When triclinic Mo₃Se₂I₂ (P1) is calculated with r2SCAN, the atomic volume is 25.1 Å³/atom.
When cubic TlBa₂NbO₆ (Fm3̄m) is calculated with r2SCANh, the atomic volume is 14.8 Å³/atom.
In experiments on MnSe (P63mc), the volume is 24.70 Å³/atom (diffraction). We ran r2SCAN+rVV10 on cubic MnSe (P4̄3m) and found that its atomic volume is 25.3 Å³/atom.
When trigonal Rb₃AuBrF₃ (P3m1) is calculated with r2SCAN, the atomic volume is 26.7 Å³/atom.
We ran r2SCAN+rVV10 on hexagonal W₃ReC₃ (P6₃mc) and found that its atomic volume is 11.0 Å³/atom.
We ran r2SCAN+rVV10 on FeClF2 (P4212) and found that its atomic volume is 16.6 Å³/atom.
In the lab, CsH (Fm-3m) shows a volume of 32.40 Å³/atom (diffraction). When CsCl-type CsH (Pm-3m) is calculated with r2SCAN, the atomic volume is 27.7 Å³/atom.
When TaIr3 (Pm-3m) is measured, the volume is 14.70 Å³/atom (diffraction). When L12 TaIr3 (Pm-3m) is calculated with r2SCAN, the atomic volume is 14.8 Å³/atom.
When rhombohedral Mg₅Pt₂Sn (R3̄m) is calculated with r2SCAN, the atomic volume is 18.3 Å³/atom.
We ran PBEsol on YCr4Fe8 (I4/mmm) and found that its atomic volume is 11.8 Å³/atom.
We ran r2SCAN on Ni9Bi (P4/mmm) and found that its atomic volume is 13.3 Å³/atom.
We ran PBE on orthorhombic Cs₂Na₂SnSe₄ (Ibam) and found that its atomic volume is 36.9 Å³/atom.
In the lab, Mo3Pt (Pm-3n) shows a volume of 15.50 Å³/atom (diffraction). When Mo3Pt (P63/mmc) is calculated with r2SCAN, the atomic volume is 15.5 Å³/atom.
We ran r2SCAN on LiZrRhPb (F-43m) and found that its atomic volume is 17.4 Å³/atom.
When cubic KNa₂Bi (Fm3̄m) is calculated with r2SCAN, the atomic volume is 30.4 Å³/atom.
When cubic Sc₂HgAl (Fm3̄m) is calculated with r2SCAN, the atomic volume is 20.6 Å³/atom.